Crystal & Symmetry & experimental value & Method & Formation energy per atom [eV per atom] \\
\hline
cubic KZnH$_{3}$ & Pm-3m & - & r2SCAN meta-GGA & -0.12 \\
tetragonal RbLiCl$_{2}$ & P4/nmm & - & r²SCAN+rVV10 & -2.20 \\
rhombohedral Li$_{4}$ScH$_{3}$O$_{2}$ & R-3m & - & r²SCAN+rVV10 & -1.56 \\
cubic YbAg & Pm-3m & - & r²SCAN+rVV10 & -0.34 \\
trigonal Rb$_{8}$Hf$_{4}$AsF$_{21}$ & P3m1 & - & r2SCAN meta-GGA & -3.45 \\
orthorhombic LiHf$_{2}$N$_{3}$ & Immm & - & r2SCAN meta-GGA & -1.78 \\
Hg3SO4 & C2 & - & r²SCAN+rVV10 & -0.90 \\
trigonal HgSb$_{2}$O$_{6}$ & P-31m & - & HSE06 hybrid DFT & -1.14 \\
orthorhombic CuAsTe & Pnma & - & r2SCAN meta-GGA & -0.07 \\
orthorhombic TiGeO$_{4}$ & Cmcm & - & r2SCAN meta-GGA & -2.43 \\
hexagonal CaGaSi & P-6m2 & - & DFT (PBEsol) & -0.49 \\
tetragonal BaRhIrP$_{2}$ & I-4m2 & - & r2SCAN meta-GGA & -1.05 \\
triclinic Rb$_{2}$KGe$_{3}$Cl$_{9}$ & P-1 & - & r²SCAN+rVV10 & -1.56 \\
hexagonal LiSrAs & P6$_{3}$/mmc & - & r²SCAN+rVV10 & -1.22 \\
tetragonal Li$_{3}$AsSe$_{4}$ & I-42m & - & r2SCAN meta-GGA & -0.83 \\
α-PbO & P4/nmm & formation enthalpy = -219.4 kJ/mol (litharge, 298.15 K) & r²SCAN+rVV10 & -1.27 \\
tetragonal KWO$_{2}$N & P4mm & - & r2SCAN meta-GGA & -1.73 \\
rhombohedral Ni$_{2}$CrSbO$_{6}$ & R3 & - & r²SCAN+U & -1.69 \\
hexagonal Ba$_{3}$Ta$_{6}$Si$_{4}$O$_{26}$ & P-62m & - & r2SCAN meta-GGA & -3.23 \\
cubic Li$_{3}$Hg$_{4}$ & I-43d & - & r²SCAN+rVV10 & -0.26 \\
rhombohedral InSnCl$_{3}$ & R-3 & - & optB86b-vdW & -1.10 \\
orthorhombic Pt$_{3}$Pb$_{2}$Te$_{2}$ & Pmmn & - & r²SCAN+rVV10 & -0.31 \\
RbThSe4 & Cmmm & - & r²SCAN+rVV10 & -1.38 \\
InO(OH) & Pmn21 & - & optB86b-vdW & -1.50 \\
2H-zinc selenide & - & ZnSe (F-43m): formation enthalpy = -164 kJ/mol (experimental value from handbooks) & HSE06 hybrid DFT & -0.87 \\
A15 Ti$_{3}$Sb & - & - & DFT (PBEsol) & -0.43 \\
Zn(CN)(NH2) & Pmc21 & - & r²SCAN+rVV10 & -0.18 \\
TlSCN & Pbcm & formation enthalpy = 6.8 kcal/mol (single crystal, 298 K) & r²SCAN+rVV10 & -0.01 \\
Rb2WO4 & Fddd & - & r2SCAN meta-GGA & -2.35 \\
rhombohedral CdZrN$_{2}$ & R-3m & - & r2SCAN meta-GGA & -0.91 \\
orthorhombic YZn$_{3}$C & Cmcm & - & r2SCAN meta-GGA & -0.11 \\
monoclinic KMo$_{3}$O$_{9}$ & Cm & - & r²SCAN+rVV10 & -2.07 \\